DFT results

La2CoCuC (P4/mmm) by DFT-r2SCAN => lattice constant a 5.311 Å, lattice constant c 3.598 Å, density 6.746 g/cm³, mean distance to the nearest neighbour 2.423 Å
Nb3Te2 (I4/mmm, no. 139), (001) biaxial strain, ε = +2% by r²SCAN+D3(BJ) => volume 22.9 Å³ per atom
Cs3TlF4 (R3m), -1% biaxial strain in the (0001) plane by DFT-HSE06 => calculated band gap 5.18 eV
zinc-blende Si0.5Ge0.5 by PET-MAD-S 1.6 (machine-learned potential) => volume 21.4 Å³ per atom
ZrPdSn (F-43m, no. 216) by DFT-PBEsol => lowest optical phonon at the zone centre (negative if imaginary) 176.7 cm⁻¹
potassium hexafluoroaurate(V) (R-3, no. 148) by r²SCAN+D3(BJ)-ATM (remark: doubtful) => electron effective mass 5.66 electron masses
strontium monoxide (P6_3/mmc, no. 194), initial symmetry P63/mmc by r²SCAN0 => volume 20.1 Å³ per atom; vs lab value: SrO (Fm-3m): volume 14.99 Å³/atom (diffraction)
Ti6InSb2 (P-62m, no. 189) by SevenNet-l3i5 (machine-learned potential) (remark: doubtful: it relaxed to a cell whose proportions differ from the given one's by over 8%) => bulk modulus 114 GPa